1. orthorhombic Ag2FeGeSe4 in Pmn21: DFT-r2SCAN D_calc 5.53 g cm⁻³, formation energy ΔEcp relative to the most competing phases 19 meV/atom, cohesive energy of the solid 3.32 eV atom⁻¹
2. monoclinic Mn13Ge2 in C2/m: DFT-r2SCAN enthalpy of formation -0.04 eV atom⁻¹
3. tetragonal VMo2O6 in P42/mnm, (101) surface plane: DFT-r2SCAN surface energy γ 1.27 J/m^2
4. orthorhombic MgPtP in Pnma, ISPIN = 1: r2SCAN+rVV10 D_calc 8.83 g cm⁻³, cohesive energy of the solid 4.51 eV atom⁻¹, density of states at the Fermi level 0.308 per eV per atom
5. orthorhombic Er3AlC3 in Pmma: r2SCAN+rVV10 (remark: 4f moments left out) net magnetic moment μ 0.00 μ_B/atom
6. InSb-IV in Cmcm: derived from Eliashberg theory (on r2SCAN's linear response, with PBEsol's spin-orbit correction) clean-limit depairing current density 30 MA/cm²
7. tetragonal In2V2O7 in I41md: HSE06, on the structure from r2SCAN+U, of the electrons alone, at long wavelengths refractive index 2.431, birefringence Δn 0.054
8. Sr4Mo3O10 in I4/mmm: r2SCAN+rVV10 calculated energy band gap 0.00 eV
9. rhombohedral CaZnTeSe in R3m: r2SCAN+rVV10 net magnetic moment μ 0.00 μ_B/atom
10. triclinic MnIn2F6 in P-1: r2SCAN+rVV10 with independent particles and HSE06's gap, at long wavelengths static birefringence Δn (IPA) 0.147, static refractive index in the independent-particle approximation 1.72
11. monoclinic Ba2SrSb2 in P21/c, (111) surface plane: r2SCAN+rVV10 (remark: may be polar) surface energy γ 0.63 J/m^2
12. NaIrO3 in Cmcm: DFT-r2SCAN enthalpy of formation -1.19 eV atom⁻¹
13. tetragonal Cd2SnSiAs4 in I-4: DFT-r2SCAN calculated energy band gap 0.53 eV
14. sphalerite-type CdTe, temperature: 300: DFT-HSE06 κL along the highest-κL direction (BTE, HSE06, 300 K) 6.83 W m⁻¹ K⁻¹, directionally averaged lattice thermal conductivity κL of the isotopically pure crystal at 300 K from the HSE06 phonon BTE 6.96 W m⁻¹ K⁻¹, relative weight of the four-phonon channel in the scattering of phonons that carry heat, from HSE06-based Boltzmann transport at 300 K 23.6 %, phonon MFP at 50% of cumulative κL at 300 K from the HSE06 Boltzmann transport equation 178.2 nm, κL along a at 300 K (HSE06, BTE) 6.83 W m⁻¹ K⁻¹, HSE06 phonon thermal conductivity in the b direction at 300 K from Boltzmann transport theory 6.83 W m⁻¹ K⁻¹; vs expt.: thermal conductivity 7.5 W/(m K) (300 K)
15. orthorhombic Sm3AlO6 in Cmc21: DFT-HSE06 (remark: 4f levels left out) calculated energy band gap 5.83 eV
16. tetragonal AgInGeSe4 in I-4: Boltzmann equation in r2SCAN+rVV10 ratio of coherence conductivity κc to total lattice thermal conductivity κL at 300 K (BTE with the r2SCAN functional) 2.72 %, max/min LTC anisotropy at 300 K (DFT-r2SCAN + BTE) 1.10, lowest principal lattice thermal conductivity at 300 K from the phonon Boltzmann equation with r2SCAN force constants 2.14 W m⁻¹ K⁻¹, mean relative phonon linewidth at 300 K (BTE, r2SCAN) 1.91 %, average κL at 300 K (BTE, r2SCAN) 2.28 W m⁻¹ K⁻¹
17. orthorhombic CsLa2AgS4 in Cmcm, element: S, site: S1: the Bethe-Salpeter equation for an X-ray absorption spectrum (on r2SCAN's bands) (remark: at one of S's 3 sites) S K-edge XANES first-peak cross section (BSE) 0.24 Mb
18. cubic TaGe in P213, (201) surface plane: DFT-PBEsol vacuum work function 4.38 eV
19. trigonal BaSb2O6 in P-31m: DFT-r2SCAN maximum directional lattice thermal conductivity at 300 K from the Boltzmann transport equation with r2SCAN 10.53 W m⁻¹ K⁻¹
20. orthorhombic Mg2InAsN4 in Pmn21: Boltzmann equation in the hybrid HSE06 off-diagonal fraction κOD/κL at 300 K from phonon Boltzmann transport at the HSE06 level 0.40 %, κph anisotropy ratio (max/min, 300 K, HSE06-BTE) 1.34, HSE06 Boltzmann-transport lattice thermal conductivity κl along the poorest-conducting direction at 300 K 32.43 W m⁻¹ K⁻¹, mean relative phonon linewidth at 300 K (BTE, HSE06) 0.54 %, average lattice thermal conductivity at 300 K from the Boltzmann transport equation (HSE06) 39.44 W m⁻¹ K⁻¹, isotropically averaged κph for 20 nm grains at 300 K at the HSE06 level 5.51 W m⁻¹ K⁻¹
21. monoclinic Ag3Te2 in C2/m: DFT-HSE06 enthalpy of formation -0.14 eV atom⁻¹
22. orthorhombic AlSiCN in Pmn21: HSE06 with spin-orbit coupling Rashba-like share of the spin pattern at the top of the valence band (HSE06 hybrid functional) 0.00 %
23. cobaltite (CoAsS): r2SCAN+rVV10 bulk modulus 149 GPa
24. tetragonal ThRu2Ge2 in I4/mmm: rev-vdW-DF2 cell volume per atom 18.2 Å3/atom